First-principles data

At the r2SCAN level, triclinic Na$_3$SrTaO$_5$ (P$\bar{1}$) shows a calculated density of 5.18 g/cm^3, a formation energy with respect to competing phases of 23 meV/atom and an E$_{coh}$ of 5.31 eV/atom.
According to r2SCAN+rVV10, monoclinic Cd$_{31}$CmAsTe$_{24}$S$_7$ (Cm) has a calculated density of 5.70 g/cm^3, a formation energy with respect to competing phases of 46 meV/atom and an E$_{coh}$ of 2.60 eV/atom.
According to r2SCAN, tetragonal ZnSiN$_2$ (P4$_1$2$_1$2) has an E$_f$ of -0.9 eV/atom.
At the r2SCAN level, CrB-type VB (Cmcm) shows a magnetic moment per atom of 0.0 μB per atom.
At the r2SCAN+rVV10 level, orthorhombic Ba$_2$InAs$_2$F (P2$_1$2$_1$2$_1$) shows a magnetic moment per atom of 0.0 μB per atom.
At the r2SCAN level, GdGe26Si26N (R3m) (remark: the magnetic order is undecided) shows a magnetic moment per atom of 0.1 μB per atom.
According to r2SCAN, Al2AsP (P-4m2) has a shear modulus of elasticity of 48 GPa and a Young modulus of 121 GPa.
According to r2SCAN, trigonal Ba$_{35}$HgO$_{36}$ (P3m1) has a calculated density of 6.29 g/cm^3, a formation energy with respect to competing phases of 33 meV/atom and an E$_{coh}$ of 5.09 eV/atom.
At the r2SCAN level, SrAl2As2 (P21/c) shows an E$_f$ of -0.8 eV/atom.
According to r2SCAN, tetragonal AlTaO$_4$ (I$\bar{4}$m2) has a cell volume per atom of 11 A^3/atom. Experiment gives AlTaO4 (C2/m) a volume of 11.73 Å³/atom (diffraction).
According to r2SCAN, orthorhombic UTaN$_3$ (Pnma) has a maximum local magnetic moment of 1.54 Bohr magnetons, a saturation magnetization of 0.36 T and a FM stabilisation energy against the most favourable competing order of 10 meV per magnetic atom.
According to HSE06, rhombohedral Zn$_6$Ti$_{13}$O$_{32}$ (R3) has a theoretical band gap E$_g$ of 4.8 eV.